Compound, Space group, Case, Functional, Result, expt.
C6H14P4O4Te2, "P-1, #2", -, HSE06+D3(BJ), computed Eg (direct) 1.183 eV; reciprocal of the direction-averaged inverse hole effective mass 1.716 m₀, -
SiI3At, "Pmn21, #31", at 2 GPa, mTASK, computed Eg (direct) 3.186 eV, -
Cs4Li3AgTi2Te8, C2, -, HSE, computed Eg (direct) 2.290 eV, -
orthorhombic aluminum tungstate, -, -, WC, computed Eg (direct) 4.396 eV, -
Li2MgI4, "Cmmm, #65", -, optB88-vdW, computed Eg (direct) 3.531 eV, -
Li2CdSiTe4, "I-42m, #121", -0.75% axial strain in the [001] direction, B3LYP, computed Eg (direct) 2.427 eV, -
ordered WSe0.25Te1.75, "Pm, #6", +2.4% axial strain in the [100] direction, GW (G0W0 from PBEsol), computed Eg (direct) 1.085 eV, -
cubic antiperovskite Ca3GeO, -, -, HSE12s, computed Eg (direct) 0.509 eV, "Ca3GeO (Imma): optical gap 0.8 eV (from a Tauc plot for a direct gap, at room temperature, by diffuse reflectance, on a pressed powder)"
kyanite (Al2SiO5), -, -, HSE, computed Eg (direct) 7.839 eV, "band gap 9.4 eV (kyanite, 300 K, normal-incidence specular reflectance)"
TeAsI, "C2/m, #12", -, HSE06+D3, computed Eg (direct) 1.333 eV; reciprocal of the direction-averaged inverse hole effective mass 0.925 m₀, -
YScTaNbO8, "P2, #3", +3% axial strain in the [100] direction, GGA-PBEsol, computed Eg (direct) 3.841 eV, -
Cd4ZnO5, R3m, -, AK13, computed Eg (direct) 0.975 eV, "Cd0.8Zn0.2O (alloy, Fm-3m): optical gap 2.52 eV (film, Optical gap)"
Rb3CoH6, Fm-3m, -1.2% biaxial strain in the (111) plane, MS2, computed Eg (direct) 3.086 eV, -
ordered Mg0.125Zn0.875S0.875Se0.125, "P3m1, #156", -, HSE, computed Eg (direct) 2.963 eV; median optical transition energy 7.436 eV, -
Ba3ZrTi2O9, P-3m1, -, HSE, computed Eg (direct) 3.804 eV; reciprocal of the direction-averaged inverse hole effective mass 1.151 m₀, -
CSe2, Pnma, -, HSE06+D3, computed Eg (direct) 3.437 eV, -